Calculated properties

compound & symmetry & case & functional & remark & electron affinity [eV] & expt. \\
\hline
(001)-oriented rocksalt calcium telluride surface & - & 15.7 Å thick film & HSE06 & - & 2.63 & CaTe (Fm-3m): electron affinity = 3.53 eV (temperature dependence of conductivity and thermionic emission) \\
(001)-oriented rutile hafnium oxide surface & - & 6.4 Å thick film & HSEsol & - & 1.98 & HfO2 (phase not stated): electron affinity = 2.7 eV \\
(001)-oriented ordered Ge₀.₅Si₀.₅O₂ surface & P2₁ & 14.3 Å thick film & PBE0@PBE & - & 4.66 & - \\
tetragonal WO3 & P4/ncc & (100) surface, 13.4 Å film & PBE & - & 7.56 & WO3 (P21/c): electron affinity = 6.4 eV \\
(010)-oriented YCeNa₂Se₄ surface & C2/m & 4.2 Å thick film & r²SCAN & - & 3.11 & - \\
(112̄0)-oriented In₃PAsSb surface & P3m1 & 8.9 Å thick film & PBE+D3(BJ) & - & 4.04 & - \\
NbInP₂Br₂ & Pm & 2D sheet, 2-layer & LDA & doubtful & 5.84 & - \\
Si₃H & P3̄m1 & 2D sheet, 2-layer & LAK & - & 3.43 & - \\
TlGaSSe & P3m1 & sheet, 2 layers & HSE06@PBE & doubtful & 4.55 & - \\
ordered MoTe₁.₅S₀.₅ & Cm & 2D sheet, 1-layer slab & LDA & doubtful & 3.95 & - \\
(001)-oriented cubic cobalt diselenide surface & Pa3̄ & 5.8 Å thick film & PBEsol & - & 4.70 & - \\
(112̄0)-oriented ordered Ga₀.₄Al₀.₆As surface & R3m & 4.1 Å thick film & LDA & - & 3.77 & - \\
(010)-oriented CoLiF₄ surface & P2₁/c & 4.8 Å thick film & PBE & not the ground state & 7.36 & - \\
(010)-oriented AlGaInP₃ surface & Imm2 & 4.0 Å thick film & PBE & - & 3.83 & - \\
BiSbSeTe₂ & - & 2D sheet & r²SCAN & doubtful & 4.28 & - \\
(112̄0)-oriented Al₃P₂As surface & P3m1 & 5.9 Å thick film & r²SCAN & - & 5.14 & - \\
GaAlN2 & P3m1 & (11-20) surface, 9.5 Å film & PBE & - & 3.58 & - \\
nickel gallium sulfide (NiGa₂S₄) & - & 2D sheet & PBE & - & 4.30 & - \\
titanium dioxide (TiO₂) & Pnma & (010) facet, 5.7 Å thick film & PBEsol & - & 4.50 & TiO2 (rutile, P42/mnm): electron affinity = 4 eV (single crystal, derived from Au barrier height, assuming effective mass 9 m0, Au Schottky barrier) \\
Sn₂GeSe₆ & C2/m & 2D sheet, 1-layer slab & PBE+D3(BJ) & - & 5.41 & - \\
(100)-oriented Y₂La₄O₉ surface & C2/m & 13.5 Å thick film & WC & - & 1.37 & - \\
(112̄0)-oriented ordered Cd₀.₅Hg₀.₅S surface & R3m & 8.4 Å thick film & HSE06 & - & 4.41 & - \\
(112̄0)-oriented ordered W₀.₅Mo₀.₅N surface & P3m1 & 5.8 Å thick film & PBE & - & 3.82 & - \\
BiSb₃Te₆ & - & neutral tellurium monovacancy (site 6 of 6) in a sheet, 20 atoms per supercell & SCAN & doubtful & 4.41 & - \\
(110)-oriented ZB gallium arsenide surface & - & 6.0 Å thick film & RPBE & - & 4.63 & electron affinity = 4.07 eV (single crystal, (110) face, photoelectric threshold minus gap) \\
(110)-oriented cubic double perovskite BYNO surface & - & 12.0 Å thick film & r²SCAN & - & 2.46 & - \\
HfTiO4 & C2 & (100) surface, 4.9 Å film & PBE & - & 4.31 & - \\
Sb₂SSeTe & Pm & 2D sheet, 3-layer & PBE+D3(BJ) & doubtful & 4.42 & - \\
(010)-oriented Ga₃In₂As₄Sb surface & Cm & 8.4 Å thick film & PBE & - & 3.73 & - \\
(110)-oriented ordered Sc₀.₅Al₀.₅N surface & P4/mmm & 8.6 Å thick film & LDA & - & 2.67 & - \\
1T-HfS2 & P-3m1 & sheet, 2 layers & LAK & - & 5.07 & - \\
(112̄0)-oriented ordered AlAs₀.₅Sb₀.₅ surface & R3m & 10.6 Å thick film & HSE06 & - & 4.26 & - \\